Simulation summary

With r2SCAN+rVV10, we obtain for CdI2-type GeI2 (+1.5% biaxial strain in the (0001) plane) (remark: without LO-TO splitting) an ω_max(Γ) of 169 cm-1.

Calculations on B2O3PbS3Zr (No. 1) with SevenNet-l3i5 (machine-learned potential) yield a formation energy of -1.59 eV atom⁻¹.

Calculations on Sr4ZnIn (P4/mmm) (-2.4% uniaxial strain along [001]) with HSE06 yield an electronic density of states near the Fermi level (within about 0.2 eV) of 0.654 states/eV per atom, an energy relative to the unstrained structure of 1.405 meV/atom and a uniaxial tensile stress (negative in compression) of -0.498 GPa.

Calculations on CaMg2N2 (No. 164) (-0.75% uniaxial strain along [0001]) with DD-RSH-CAM yield a calculated band gap E_g of 3.61 eV. As measured, unstrained CaMg2N2 (P-3m1) has a band gap of 3.25 eV (powder, optical reflectance).

With HSE06, we obtain for Co2MnY2 (No. 71) a calculated band gap E_g of 0.00 eV.

Calculations on Al2IrRu3Ta2 (No. 99) with MACE-MPA-0 (machine-learned potential) yield a volume of 14.9 Å³ per atom.

Calculations on CsGeS2Te (No. 1) with optB88-vdW yield a volume of 34.7 Å³ per atom.

With rVV10, we obtain for Pt3S4Se2SnTe2 (No. 8) a K_0 of 47 GPa.

With PET-OMat-S (machine-learned potential), we obtain for BiRbS2 (No. 166) a volume of 29.4 Å³ per atom.

With PBEsol, we obtain for Nb2Ni3 (Immm) (remark: without LO-TO splitting) an ω_max(Γ) of 247 cm-1.

With SevenNet-l3i5 (machine-learned potential), we obtain for MoNb2 (No. 123) a volume of 17.5 Å³ per atom.

Calculations on Hf3MoSe5Te3 (No. 156) with rVV10 yield an electronic density of states near the Fermi level (within about 0.4 eV) of 0.431 states/eV per atom, a polycrystalline shear modulus in the Voigt-Reuss-Hill approximation of 22.16 GPa, a Young's modulus (Voigt–Reuss–Hill average) of 54.76 GPa, a single-crystal elastic constant C11 of 92.54 GPa, a single-crystal elastic constant C12 of 20.50 GPa and a single-crystal elastic constant C13 of 14.25 GPa.

Calculations on SbNO (P-4) with HSE06 yield a calculated band gap E_g of 2.15 eV.

With PBEsol, we obtain for Au7Mn (No. 139) an electronic density of states near the Fermi level (within about 0.4 eV) of 0.396 states/eV per atom, a Γ-point frequency of the computational cell's topmost phonon branch of 161.8 cm-1 and a highest spin magnetic moment among all atomic sites of 4.216 Bohr magnetons.

With HSE06, we obtain for Al6NP4As (P3m1) a calculated smallest direct gap of 0.989 eV and a direction-averaged hole mass m_h (harmonic mean) of 0.363 m₀.

With LDA, we obtain for pyrite-type N2Si (remark: without LO-TO splitting) an ω_max(Γ) of 1045 cm-1.

With RPA@r2SCAN, we obtain for GaB3N3P (R3m) a formation energy of -0.49 eV atom⁻¹.

Calculations on Nb4Ni4Si3Ge (I4mm) with MACE-MPA-0 (machine-learned potential) yield a K_0 of 201 GPa.

Calculations on CdZn5Te6 (P3m1) with DD-PBE0 yield a calculated smallest direct gap of 1.754 eV.

With HSE06, we obtain for CaPt3Cu2 (P6/mmm) a K_0 of 145 GPa.

With optB88-vdW, we obtain for Bi4CdGe2Zn (No. 82) (-4.5% biaxial strain in the (001) plane) an electronic density of states near the Fermi level (within about 0.2 eV) of 0.165 states/eV per atom, an energy relative to the unstrained structure of 18.78 meV/atom and an avg. in-plane stress (+ = tension) of -1.980 GPa.

Calculations on Mg2PbSe4Zn (No. 121) (on the lattice of Mg2HgZnSe4) with HISS+SOC (remark: without LO-TO splitting) yield an ω_max(Γ) of 312 cm-1.

With PBEsol, we obtain for TiV3 (No. 225) a K_0 of 171 GPa.

Calculations on C2Mn2Sr (No. 139) with PBEsol (remark: doubtful: it relaxed to a cell whose proportions differ from the given one's by over 8%) yield a formation energy of -0.15 eV atom⁻¹.